Computed values

Calculations on Au1 Cd1 Rb2 (space group R3m) with vdW-DF3-opt2 yield a calculated band gap of 0.0 eV. Experimentally, WSi2 (hexagonal, P6222) has a band gap of 0.4 eV (film, thermal gap from intrinsic region above 800 K, metastable phase, sheet resistivity vs temperature). Calculations on C40 tungsten disilicide with evGW0 yield a calculated band gap of 0.2 eV. With r2SCAN+rVV10, we obtain for Rh2 Sb2 Sr1 (space group P4/nmm) a calculated band gap of 0.0 eV. Calculations on imiterite Ag2HgS2 with HSE yield a calculated band gap of 1.4 eV. With HSE06+D3, we obtain for S2 Te1 Y2 (space group P-3m1) a calculated band gap of 2.4 eV. With HSE, we obtain for Ca1 O5 Sn2 (space group Pbam) a calculated band gap of 3.9 eV. With HSE, we obtain for Ca2 Hg1 S4 Zn1 (space group I-42m) a calculated band gap of 2.5 eV. Calculations on Ag2CdSiSeS3 (space group Pc) with HSE06 with spin-orbit coupling yield a calculated band gap of 2.3 eV. In experiments on PtGa2 (Fm-3m), the band gap is 0 eV (CaF2 type, a metal, no gap). Calculations on fluorite-type PtGa2 (space group Fm-3m) with r²SCAN yield a calculated band gap of 0.0 eV. Calculations on Ba8 Bi4 O3 (space group C2) with HSE yield a calculated band gap of 0.0 eV. With HSE, we obtain for silver plumbite (space group C2/c) a calculated band gap of 2.2 eV. Calculations on Bi2 Ge2 Se5 (space group P-3m1) with HSEsol yield a calculated band gap of 0.7 eV. In the lab, HfO2 (monoclinic, P21/c) shows a band gap of 5.8 eV. Calculations on t-hafnium oxide with HSE06 with spin-orbit coupling yield a calculated band gap of 6.4 eV. With r²SCAN, we obtain for B4 Nb1 Ta2 (space group Immm) a calculated band gap of 0.0 eV. Calculations on B1 O4 V1 (space group I-4) with GW (G0W0 from r2SCAN) yield a calculated band gap of 5.3 eV. Measurements on Pb0.8Sn0.2Te (alloy, Fm-3m) find a band gap of 0.21 eV (300 K, p-type, electrolyte contact, near-surface region, capacitance-voltage extrapolation). Calculations on Pb4 Sn1 Te5 (space group R-3m) with r2SCANh yield a calculated band gap of 1.1 eV. With HSE, we obtain for S3 Te1 W2 (space group P3m1) a calculated band gap of 0.9 eV. Calculations on Ag2CrF8 (space group P-1) with HSE yield a calculated band gap of 2.8 eV. Measurements on AlSb (F-43m) find a band gap of 1.63 eV (300 K). Calculations on cubic aluminum antimonide with DD-r2SCANH with spin-orbit coupling yield a calculated band gap of 1.7 eV. When Al2S3 (wurtzite) is measured, the band gap is 4.1 eV (298 K). With HSE, we obtain for aluminum sulfide (space group R-3c) a calculated band gap of 3.4 eV. Calculations on Al2 B2 Na2 O7 (space group P-31c) with HSE yield a calculated band gap of 6.1 eV. With r²SCAN, we obtain for Fe1 Mn1 Ni1 S4 (space group Imma) a calculated band gap of 0.0 eV. Calculations on Ag1 In1 Te3 Zn1 (space group Cm) with HSE yield a calculated band gap of 1.0 eV. Calculations on Ga2 Si1 Te1 (space group I-42d) with G0W0 with spin-orbit coupling yield a calculated band gap of 1.4 eV. With r2SCANh, we obtain for Al1 Bi1 Cd1 Te1 (space group Pmn2_1) a calculated band gap of 0.9 eV. With r2SCAN+rVV10, we obtain for KAuSe2 (space group P4/mbm) a calculated band gap of 1.0 eV. As measured, AgGa0.5In0.5Se2 (alloy, I-42d) has a band gap of 1.4 eV (optical transmission edge). Calculations on Ag2 Ga1 In1 Se4 (space group I-4) with an optimally tuned hybrid with spin-orbit coupling yield a calculated band gap of 1.4 eV. Calculations on C3 Sc1 Ta2 (space group Immm) with r²SCAN yield a calculated band gap of 0.0 eV. With r²SCAN, we obtain for I1 Te1 V1 (space group I-4m2) a calculated band gap of 0.5 eV. Calculations on Ge3 Sb1 Te6 (space group P2_1/m) with HSE yield a calculated band gap of 0.0 eV. With HSE, we obtain for Br1 O4 Sc3 (space group Cmcm) a calculated band gap of 5.6 eV. Calculations on Cs2 Te2 (space group Pbam) with HSE yield a calculated band gap of 1.8 eV.